InGaAl2PAs3 (space group Amm2) / MACE-MPA-0 (machine-learned potential) / shear modulus (Hill average): 29.88 GPa / Young's modulus (Hill average): 78.37 GPa / energy of mixing from Ga2Al2PAs3 and In2Al2PAs3 in the Amm2 structure: 23.71 meV/atom
trigonal NaLi5Sb2 (space group #156) / MACE-MPA-0+D3(BJ) (machine-learned potential) / shear modulus (Hill average): 23.85 GPa / Young's modulus (Hill average): 57.44 GPa / highest zone-centre vibration of the computed cell: 391.1 cm⁻¹ / energy of mixing from Na3Sb and Li3Sb in the P63/mmc structure: 18.87 meV/atom / Poisson's ratio (Hill average): 0.204 / longitudinal speed of sound in a polycrystal: 4.504 km/s
Mg5Zn2O7 (space group C2/m) / rigid-ion Morse (force field) / shear modulus (Hill average): 104.1 GPa / Young's modulus (Hill average): 260.4 GPa
monoclinic HfZrSn2S8 (space group #6) / SevenNet-0+D3(BJ) (machine-learned potential) / shear modulus (Hill average): 20.80 GPa / Young's modulus (Hill average): 52.83 GPa / Poisson's ratio (Hill average): 0.270
monoclinic Li4ZrTiO6 (space group #5) / DFT (PBEsol) / shear modulus (Hill average): 77.94 GPa / Young's modulus (Hill average): 192.8 GPa / highest zone-centre vibration of the computed cell: 711.5 cm⁻¹ / energy of mixing from Li2ZrO3 and Li2TiO3 in the C2/c structure: 5.558 meV/atom / Poisson's ratio (Hill average): 0.237 / longitudinal speed of sound in a polycrystal: 7.577 km/s
hexagonal Mg4AsCl5 (space group #189) / PET-OMAD-S+D3(BJ) (machine-learned potential) / shear modulus (Hill average): 12.02 GPa / Young's modulus (Hill average): 32.66 GPa / elastic constant C11: 50.87 GPa / elastic constant C12: 43.35 GPa / elastic constant C13: 14.11 GPa / elastic constant C33: 104.3 GPa
tetragonal TiVO4 (space group #113) / MACE-MPA-0 (machine-learned potential) / shear modulus (Hill average): 86.92 GPa / Young's modulus (Hill average): 227.0 GPa / elastic constant C11: 236.8 GPa / elastic constant C12: 134.9 GPa / elastic constant C13: 178.2 GPa / elastic constant C33: 378.2 GPa
Ge2SiN4 (space group Cc) / DFT (PBE) / shear modulus (Hill average): 113.5 GPa / Young's modulus (Hill average): 287.5 GPa
willemite-II Si3N4 (space group I-43d) / DFT (PBEsol) / shear modulus (Hill average): 145.7 GPa / Young's modulus (Hill average): 368.4 GPa / elastic constant C11: 373.6 GPa / elastic constant C12: 204.1 GPa / elastic constant C44: 209.5 GPa / Poisson's ratio (Hill average): 0.264; vs experimental value: Si3N4 (phase not stated): shear modulus 123 GPa (isotropic average), Poisson's ratio 0.24 (298 K); Si3N4 (β, P63/m): Young's modulus 310 GPa (ceramic, isotropic polycrystal)
cubic BaSnO3 (space group #221) / DFT (PBEsol) / shear modulus (Hill average): 96.43 GPa / Young's modulus (Hill average): 238.7 GPa / elastic constant C11: 284.9 GPa / elastic constant C12: 84.88 GPa / elastic constant C44: 94.11 GPa / Poisson's ratio (Hill average): 0.237; vs experimental value: shear modulus 99.9 GPa (cubic, ceramic, 298 K, about 95% dense), Young's modulus 244 GPa (ceramic, 298 K, 95% dense), Poisson's ratio 0.221 (polycrystal, 95% dense, ultrasonic pulse-echo)
tetragonal LiCuIn4 (space group #97) / MACE-MPA-0 (machine-learned potential) / shear modulus (Hill average): 10.56 GPa / Young's modulus (Hill average): 29.22 GPa / elastic constant C11: 61.21 GPa / elastic constant C12: 39.32 GPa / elastic constant C13: 31.08 GPa / elastic constant C33: 54.64 GPa
tetragonal Sn (space group #139) / DFT (r2SCAN) / shear modulus (Hill average): 20.02 GPa / Young's modulus (Hill average): 51.33 GPa / elastic constant C11: 61.25 GPa / elastic constant C12: 28.73 GPa / elastic constant C13: 23.82 GPa / elastic constant C33: 79.31 GPa; vs experimental value: Sn (I41/amd): Young's modulus 55 GPa (polycrystal, rolled); Sn (tetragonal, I41/amd): shear modulus 20.38 GPa (polycrystal)
orthorhombic Li2CuAgGa4S8 (space group #38) / SevenNet-0 (machine-learned potential) / shear modulus (Hill average): 22.94 GPa / Young's modulus (Hill average): 59.84 GPa / highest zone-centre vibration of the computed cell: 365.8 cm⁻¹ / energy of mixing from LiCuGa2S4 and LiAgGa2S4 in the I-42m structure: 5.357 meV/atom
GeSc2SeS3 (space group Imm2) / PET-OMAD-S (machine-learned potential) / shear modulus (Hill average): 39.38 GPa / Young's modulus (Hill average): 97.95 GPa / highest zone-centre vibration of the computed cell: 305.6 cm⁻¹ / Poisson's ratio (Hill average): 0.244 / longitudinal speed of sound in a polycrystal: 5.467 km/s / transverse speed of sound in a polycrystal: 3.183 km/s
rhombohedral YInP2 (space group #166) / PET-OMat-S (machine-learned potential) / shear modulus (Hill average): 30.52 GPa / Young's modulus (Hill average): 80.88 GPa / elastic constant C11: 138.7 GPa / elastic constant C12: 53.99 GPa / elastic constant C13: 47.35 GPa / elastic constant C33: 121.4 GPa
ThSc3 (space group Pm-3m) / DFT (PBEsol) / shear modulus (Hill average): 31.82 GPa / Young's modulus (Hill average): 80.32 GPa / highest zone-centre vibration of the computed cell: 190.1 cm⁻¹ / Poisson's ratio (Hill average): 0.262 / longitudinal speed of sound in a polycrystal: 4.045 km/s / transverse speed of sound in a polycrystal: 2.297 km/s
Hf8B3NO4 (space group R-3m) / MACE-MPA-0 (machine-learned potential) / shear modulus (Hill average): 84.16 GPa / Young's modulus (Hill average): 215.2 GPa / elastic constant C11: 280.4 GPa / elastic constant C12: 114.2 GPa / elastic constant C13: 96.35 GPa / elastic constant C33: 284.4 GPa
monoclinic CdZnBr4 (space group #12) / PET-OMAD-S+D3(BJ) (machine-learned potential) / shear modulus (Hill average): 13.33 GPa / Young's modulus (Hill average): 34.41 GPa / Poisson's ratio (Hill average): 0.290
monoclinic Sc3InAlGaN6 (space group #8) / MACE-MPA-0 (machine-learned potential) / shear modulus (Hill average): 111.9 GPa / Young's modulus (Hill average): 282.1 GPa / highest zone-centre vibration of the computed cell: 624.3 cm⁻¹ / Poisson's ratio (Hill average): 0.261 / longitudinal speed of sound in a polycrystal: 7.967 km/s / transverse speed of sound in a polycrystal: 4.533 km/s
high-temperature tetragonal NbPO5 / MACE-MPA-0 (machine-learned potential) / shear modulus (Hill average): 53.59 GPa / Young's modulus (Hill average): 134.8 GPa / elastic constant C11: 255.4 GPa / elastic constant C12: 69.69 GPa / elastic constant C13: 41.86 GPa / elastic constant C33: 104.3 GPa
In3GaSbP3 (space group R3m) / MACE-MPA-0 (machine-learned potential) / shear modulus (Hill average): 26.01 GPa / Young's modulus (Hill average): 68.14 GPa / highest zone-centre vibration of the computed cell: 306.2 cm⁻¹ / energy of mixing from In4SbP3 and Ga4SbP3 in the P-43m structure: 7.278 meV/atom / Poisson's ratio (Hill average): 0.310 / Vickers hardness (empirical estimate): 3.927 GPa
orthorhombic Ti3NbSi8 (space group #38) / MACE-MPA-0 (machine-learned potential) / shear modulus (Hill average): 96.51 GPa / Young's modulus (Hill average): 238.9 GPa / Poisson's ratio (Hill average): 0.238
orthorhombic Al2PAs (space group #31) / DFT (PBEsol) / shear modulus (Hill average): 42.56 GPa / Young's modulus (Hill average): 108.3 GPa / highest zone-centre vibration of the computed cell: 425.9 cm⁻¹
ZrTiSn2S8 (space group P2) / MACE-MPA-0+D3(BJ) (machine-learned potential) / shear modulus (Hill average): 23.17 GPa / Young's modulus (Hill average): 59.13 GPa / Poisson's ratio (Hill average): 0.276
InGa2Al2AsP4 (space group Cm) / MACE-MPA-0 (machine-learned potential) / shear modulus (Hill average): 39.79 GPa / Young's modulus (Hill average): 102.9 GPa / highest zone-centre vibration of the computed cell: 413.3 cm⁻¹ / energy of mixing from InGa2Al2As5 and InGa2Al2P5 in the Cm structure: -0.980 meV/atom / Poisson's ratio (Hill average): 0.293 / Vickers hardness (empirical estimate): 6.008 GPa
trigonal MgCdZnO3 (space group #156) / DFT (PBE) / shear modulus (Hill average): 30.10 GPa / Young's modulus (Hill average): 82.59 GPa / elastic constant C11: 154.8 GPa / elastic constant C12: 78.20 GPa / elastic constant C13: 75.58 GPa
rhombohedral La3Pd2 (space group #148) / SevenNet-l3i5 (machine-learned potential) / shear modulus (Hill average): 3.64 GPa / Young's modulus (Hill average): 10.63 GPa / elastic constant C11: 51.51 GPa / elastic constant C12: 44.68 GPa / elastic constant C13: 40.90 GPa / elastic constant C33: 45.00 GPa
monoclinic Zn2Cd6S3Se5 (space group #8) / PET-OMat-S (machine-learned potential) / shear modulus (Hill average): 17.93 GPa / Young's modulus (Hill average): 48.04 GPa / highest zone-centre vibration of the computed cell: 292.0 cm⁻¹ / Poisson's ratio (Hill average): 0.340 / longitudinal speed of sound in a polycrystal: 3.842 km/s / transverse speed of sound in a polycrystal: 1.893 km/s
monoclinic Ga5AlSb6 (space group #6) / SevenNet-0 (machine-learned potential) / shear modulus (Hill average): 16.37 GPa / Young's modulus (Hill average): 43.53 GPa / highest zone-centre vibration of the computed cell: 289.8 cm⁻¹
tetragonal Mg4ZnO5 (space group #139) / MACE-MPA-0+D3(BJ) (machine-learned potential) / shear modulus (Hill average): 109.8 GPa / Young's modulus (Hill average): 269.0 GPa / elastic constant C11: 319.2 GPa / elastic constant C12: 69.55 GPa / elastic constant C13: 101.3 GPa / elastic constant C33: 282.4 GPa
AlB5N6 (space group P-62m) / rVV10 / shear modulus (Hill average): 71.37 GPa / Young's modulus (Hill average): 179.7 GPa
Ga3BNP3 (space group Amm2) / MACE-MPA-0 (machine-learned potential) / shear modulus (Hill average): 36.23 GPa / Young's modulus (Hill average): 91.79 GPa / Poisson's ratio (Hill average): 0.267 / Vickers hardness (empirical estimate): 5.471 GPa / longitudinal speed of sound in a polycrystal: 5.184 km/s / transverse speed of sound in a polycrystal: 2.924 km/s